TiP-type molybdenum monocarbide by AM05 -> isotropic shear modulus 151 GPa, isotropic Young's modulus 397 GPa, isotropic Poisson's ratio 0.317, elastic constant C11 547 GPa, elastic constant C12 174 GPa, elastic constant C13 337 GPa [measured: MoC (hexagonal): Poisson's ratio 0.204]
europium hexaboride (Pm$\bar{3}$m, No. 221) by PBE -> isotropic shear modulus 106 GPa, isotropic Young's modulus 258 GPa, isotropic Poisson's ratio 0.219, elastic constant C11 436 GPa, elastic constant C12 11.4 GPa, elastic constant C13 11.4 GPa [measured: C11 415 GPa (single crystal, 200 K, ultrasonic), C12 42 GPa (single crystal, 200 K, ultrasonic)]
mercury telluride (F$\bar{4}$3m, No. 216) by revTPSS -> isotropic shear modulus 13.1 GPa, isotropic Young's modulus 35.1 GPa, isotropic Poisson's ratio 0.344, elastic constant C11 47.2 GPa, elastic constant C12 32.6 GPa, elastic constant C13 32.6 GPa [measured: shear modulus 14.6 GPa (290 K, Hill average from single-crystal stiffnesses), Young's modulus 39.4 GPa (290 K, Hill average from single-crystal stiffnesses), Poisson's ratio 0.344 (isotropic average of measured elastic constants), C11 54.8 GPa (zincblende, 290 K), C12 38.1 GPa (zincblende, 290 K)]
skutterudite Ru$_{4}$PrP$_{12}$ by PBE+D3 -> isotropic shear modulus 106 GPa, isotropic Young's modulus 264 GPa, isotropic Poisson's ratio 0.252, elastic constant C11 316 GPa, elastic constant C12 108 GPa, elastic constant C13 108 GPa
celestine (strontium sulfate) by r²SCAN+D3 -> isotropic shear modulus 21.6 GPa, isotropic Young's modulus 58.9 GPa, isotropic Poisson's ratio 0.361, elastic constant C11 117 GPa, elastic constant C12 52.9 GPa, elastic constant C13 50.8 GPa [measured: shear modulus 21.5 GPa (celestite, single crystal, 298 K, isotropic aggregate value), Poisson's ratio 0.38 (celestite, isotropic polycrystalline average)]
V$_{2}$FeO$_{4}$ (Fd$\bar{3}$m, No. 227) by r²SCAN0 -> isotropic shear modulus 63.7 GPa, isotropic Young's modulus 172 GPa, isotropic Poisson's ratio 0.351
FeGeO$_{6}$H$_{6}$ (P1, No. 1) by revPBE -> isotropic shear modulus 40.6 GPa, isotropic Young's modulus 99.8 GPa, isotropic Poisson's ratio 0.228
PrAlO3 (R-3c) by rVV10 -> isotropic shear modulus 115 GPa, isotropic Young's modulus 285 GPa, isotropic Poisson's ratio 0.244, elastic constant C11 341 GPa, elastic constant C12 121 GPa, elastic constant C13 89.3 GPa